According to LDA, CdZnSe2 in P-4m2 (ε_biax = -1% in the (001) plane) has a theoretical band gap of 0.7 eV. When unstrained CdZnSe2 (alloy, F-43m) is measured, the band gap is 2.1 eV (experimental value quoted from Adachi's 2009 compilation).
According to GAM, CsOsF6 in R-3 (+3% uniaxial strain along [1-100], other dimensions held) has a largest spin moment on one atom of 2.206 μB, an energy relative to the unstrained cell of 1.292 meV/atom and a uniaxial stress, positive in tension of 0.674 GPa.
According to HSE, IrCo4 in R-3m has a volume of 12 Å³/atom.
At the r²SCAN level, InGa3P3Sb in R3m (+0.5% biaxial strain in the (0001) plane) shows a strain normal to the (0001) plane of -0.223 %.
According to HSE06+BSE, SnO2 in Ama2 has a binding energy of the lowest direct exciton of 1.167 eV, an energy of the lowest bright exciton of 2.973 eV and a refractive index at 589 nm with excitons of 1.865. As measured, SnO2 (P42/mnm) has a refractive index of 2.09 (at 589 nm). As measured, SnO2 (rutile, P42/mnm) has an exciton binding energy of 0.033 eV (single crystal, 1.3 K, Rydberg of series n = 2 to 5, exciton absorption series).
According to optB88-vdW, Cd2GeSiN4 in I-4 has an energy of formation of -0.5 eV/atom.
According to HSE06+D3(BJ), Pt5S3Se5Te2 in P3m1 (at 4 GPa) has a theoretical band gap of 0.0 eV.
According to GGA-PBEsol, Cd3PbTe4 in Pmm2 has a volume of 37 Å³/atom.
According to MACE-MPA-0 (machine-learned potential), Zn3IrSn8 in Pm-3m has a longitudinal speed of sound in a polycrystal of 3.011 km/s, a transverse speed of sound in a polycrystal of 1.202 km/s and an elastic Debye temperature of 139.4 K.
According to GGA-PBEsol, GaAl2N3 in P4/nmm (P = 10 GPa) has a lowest optical phonon at the zone centre (negative if imaginary) of 154.6 cm⁻¹, a mean lattice thermal conductivity at 300 K of 29.81 W/(m K), a lattice thermal conductivity across the c axis at 300 K of 34.00 W/(m K), a lattice thermal conductivity along the c axis at 300 K of 21.43 W/(m K) and a mean lattice thermal conductivity at 300 K with a single isotope of each element of 30.02 W/(m K).
According to r²SCAN, MgIn2GeN4 in I-42m (remark: doubtful: two programs disagree under PBEsol) has an energy of formation of -0.4 eV/atom.
According to r²SCAN, LiAgZnIn in F-43m has a density of 7.200 g/cm³, a mean distance to the nearest neighbour of 2.806 Å, a lattice constant a of 6.480 Å and a mean distance from the Li site to its 8 nearest neighbours of 2.806 Å.
According to B3PW91, Lu2C3N6 in C2/m has a theoretical band gap of 4.0 eV.
According to PET-OMAD-S+D3(BJ) (machine-learned potential), AgAuCl4 in C2/c ((001) biaxial strain, ε∥ = +2%, ε⊥ = 0) (remark: without LO-TO splitting) has a top optical phonon of 347 cm-1.
According to PET-OMat-S (machine-learned potential), yuanjiangite (AuSn) has a volume of 24 Å³/atom. Experimentally, it has a volume of 22.35 Å³/atom (diffraction).
According to r2SCAN+D3(BJ), 2H-NbS2 in P63/mmc (+1.2% biaxial strain in the (0001) plane) has a density of states within about 0.2 eV of the Fermi level of 0.939 states/eV per atom, an energy relative to the unstrained cell of 4.587 meV/atom and a mean in-plane stress, positive in tension of 2.921 GPa.